DFT results

SrYGa [I4/mmm, #139] was studied in DFT-PBEsol, where its C33 equals 67.92 GPa, its C44 equals 16.07 GPa, its isotropic Poisson ratio (VRH) equals 0.248, its longitudinal sound speed in the polycrystalline material equals 3.767 km/s, its v_t (polycrystal) equals 2.180 km/s and its θ_D from elastic constants equals 230.0 K. Within r2SCAN+D3(BJ), Ca2AuO2Br [R-3m, #166] (-4.5% biaxial strain in the (0001) plane, other dimensions held) is found to have a mean clamped-ion dielectric constant of 4.317, a static refractive index n(0) averaged over directions of 2.078 and an extraordinary minus ordinary refractive index of -0.091. In the lab, unstrained FeC2N2S2 (C2/m) shows an ordered moment of 4.95 μB (for Fe, 10 K, neutron powder diffraction). FeC2N2S2 [C2/m, #12] (+0.75% uniaxial strain along [100]) was studied in BEEF-vdW (remark: not the ground state), where its density of states N(E) averaged over approximately E_F ± 0.2 eV equals 0.411 states/eV per atom, its electron spin polarization in an energy window around E_F equals -99.99 %, its largest single-site spin moment (m_max) equals 3.453 μ_B, its energy difference ΔE with respect to the unstrained lattice equals -0.046 meV per atom and its axial stress under uniaxial loading (tensile positive) equals 0.773 GPa. HgGa2PbCl4 [C2/m, #12] was studied in DFT-HSE06, where its cell volume per atom equals 30.3 Å3/atom. MoSnS2Se2 [Pm, #6] was studied in rVV10 (remark: without LO-TO splitting), where its maximum zone-center phonon frequency (no LO-TO splitting) equals 362 cm^-1. Experimentally, unstrained CaMn2As2 (P-3m1) has a = 4.239, c = 7.027 Å (X-ray diffraction). CaMn2As2 [P-3m1] (+3% biaxial strain in the (0001) plane) was studied in DFT-r2SCAN (remark: not the ground state), where its length of lattice vector a equals 4.413 Å, its cell parameter along the c axis equals 6.938 Å, its ρ equals 4.254 g/cm³, its avg. NN distance r_NN equals 2.742 Å, its shortest center-to-vertex distance in the Mn coordination polyhedron equals 2.653 Å and its maximum distance from Mn to its first-shell neighbors equals 2.660 Å. Within TM, GaAl2PSb2 [Imm2, #44] is found to have an E_f of -0.15 eV/atom. Experimentally, CdSnP2 (I-42d) has a band gap of 1.23 eV (77 K, direct, A transition, photoluminescence). chalcopyrite CdSnP2 was studied in HISS, where its theoretical energy band gap equals 1.67 eV. Within DFT-PBEsol, Pd2CuIn [I4/mmm] is found to have a θ_D from elastic constants of 301.0 K. Within DFT-PBEsol, GdPt5Al2 [I4/mmm, #139] is found to have an E_f of -1.05 eV/atom. stannite Cu2CdGeTe4 (at 1.5 GPa) was studied in r2SCAN0 (remark: doubtful), where its theoretical E_g (direct) equals 1.534 eV. In the lab, unstrained Au (Fm-3m) shows a volume of 16.88 Å³/atom (293 K, diffraction). Within AM05, Au [Fm-3m] (+2% uniaxial strain along [110]) is found to have a cell volume per atom of 17.0 Å3/atom.